HfSnSeS3 (C2/m, monoclinic) / PET-OMat-S+D3(BJ) (machine-learned potential) / bulk modulus: 39 GPa
TaTi3Si4 (Pmmm, orthorhombic) / DFT (PBEsol) / density of states within about 0.4 eV of the Fermi level: 0.606 states/eV per atom
magnesium tin nitride (P-6m2, hexagonal), (11-20) surface plane, 3.7 Å film / PET-OMAD-S (machine-learned potential) / surface energy: 1.1 J/m²
Ba2ZrSnO6 (P4/mmm, tetragonal), neutral oxygen-site vacancy (next to 2 Zr), 30-atom cell / DFT (PBEsol) / mean outward shift of the defect site's first shell of neighbours: -0.001 Å / largest shift of a host atom: 0.062 Å
TiCrCN (R3m) / HSE06 hybrid DFT (remark: not the ground state) / largest spin moment on one atom: 2.287 μB
Al6Ga2PAs7 (Cm, monoclinic) / MACE-MPA-0 (machine-learned potential) / shear modulus (Hill average): 35.89 GPa / Young's modulus (Hill average): 93.85 GPa / highest zone-centre vibration of the computed cell: 394.6 cm⁻¹ / energy of mixing from Ga8PAs7 and Al8PAs7 in the Cm structure: 1.662 meV/atom / Poisson's ratio (Hill average): 0.307 / Vickers hardness (empirical estimate): 5.420 GPa
ordered Sn0.25Si0.75 (P3m1, trigonal), (11-20) surface plane, 8.0 Å film, hydrogen-capped / DFT (PBEsol) / ionization energy: 4.8 eV
potassium hexafluorobismuthate(V) (Ia-3, cubic), neutral bismuth-site vacancy, 32-atom cell, from the pure elements / PBE+D3(BJ) (remark: doubtful: it includes the strain energy of another functional's geometry) / formation energy: 14.4 eV
VCrAs2 (Pmc21, orthorhombic) / rev-vdW-DF2 / density of states within about 0.4 eV of the Fermi level: 0.847 states/eV per atom
Si2CGe (P3m1, trigonal), neutral silicon-site vacancy (site 5 of 6), 36-atom cell, from the pure elements / DFT-LDA (remark: doubtful: it includes the strain energy of another functional's geometry) / formation energy: -0.9 eV
Al3GaSb4 (P-43m) / mBJ / calculated widest gap near the Fermi level: 1.074 eV / calculated gap between filled and empty levels: 1.074 eV
Ag5Hg (P3m1, trigonal) / DFT (PBE) / formation energy: 0.0 eV per atom
SnSi2Ge3 (P3m1, trigonal), indium-for-tin substitution, 1 in 4 / DFT (PBE) / density of states within about 0.4 eV of the Fermi level: 0.096 states/eV per atom
ordered Hf0.5Ti0.5N (P4/mmm, tetragonal) / DFT (PBEsol) (remark: doubtful: it includes the strain energy of another functional's geometry) / formation energy: -1.9 eV per atom
Bi2Sb2SeTe5 (Cm, monoclinic) / SevenNet-l3i5+D3(BJ) (machine-learned potential) / shear modulus (Hill average): 15.95 GPa / Young's modulus (Hill average): 41.75 GPa / Poisson's ratio (Hill average): 0.308
BaHfTe3 (Pnma, orthorhombic), (100) surface plane, 12.0 Å film / PBE0@PBE / calculated band gap: 2.0 eV
Be3Mg (P-6m2, hexagonal) / r2SCAN meta-GGA / elastic constant C33: 219.1 GPa / elastic constant C44: 96.50 GPa
YSc3Al2N6 (P3m1, trigonal), neutral nitrogen-site vacancy (site 5 of 6), 48-atom cell, from the pure elements / r2SCAN meta-GGA / formation energy: 4.2 eV
rock-salt SnSe (Fm-3m), (110) surface, 14.7 Å film / WC / work function: 4.1 eV; vs observed: SnSe (Pnma): work function = 3.9 eV
Hf3WSi8 (Amm2, orthorhombic) / DFT-LDA / density of states within about 0.4 eV of the Fermi level: 0.404 states/eV per atom
elemental silicon (R-3m, rhombohedral), substitutional germanium, under +1% of biaxial strain in the (111) plane, 1 in 32 / GFN1-xTB (tight binding) / calculated widest gap near the Fermi level: 0.301 eV / calculated gap between filled and empty levels: 0.301 eV; vs observed: undoped Si (diamond cubic, Fd-3m): band gap = 1.12 eV (300 K, absorptance spectroscopy with Tauc analysis)
aluminium arsenide, (110) surface plane, 12.0 Å film / DFT (PBEsol) / electron affinity: 4.4 eV; vs observed: AlAs (F-43m): electron affinity = 3.5 eV (300 K)
MoWO6 (P4mm) / SevenNet-0 (machine-learned potential) / highest zone-centre vibration of the computed cell: 923.5 cm⁻¹
aluminum orthotantalate (C2/m, monoclinic) / HSE06@PBE / calculated band gap: 6.0 eV